* Si₂AsPH₂ (space group P2₁, no. 4): HSE06 calculated band gap E_g 2.94 eV
* ThOSe (space group P4/nmm): PBE ΔE_f -2.91 eV per atom
* OsSbP (space group Pmn2₁, no. 31): r²SCAN calculated band gap E_g 0.10 eV
* 2H delafossite cuprous aluminate: PBE average volume per atom 10.2 A^3/atom; vs lab value: volume = 9.99 Å³/atom (diffraction)
* CoMnS2 (space group R3m): r2SCAN+rVV10 D_calc 3.84 g/cm³, energy relative to the most stable decomposition products 122 meV atom⁻¹, E_coh 4.33 eV per atom
* TaTi₂O₆ (space group C2/m, no. 12): r2SCAN+U average volume per atom 10.7 A^3/atom
* Zn₃NaK₂P₃ (space group P6̄m2, no. 187): HSE06 ΔE_f -0.50 eV per atom
* Al₂Ni₄Mn₂H (space group P4mm, no. 99): r²SCAN average volume per atom 10.9 A^3/atom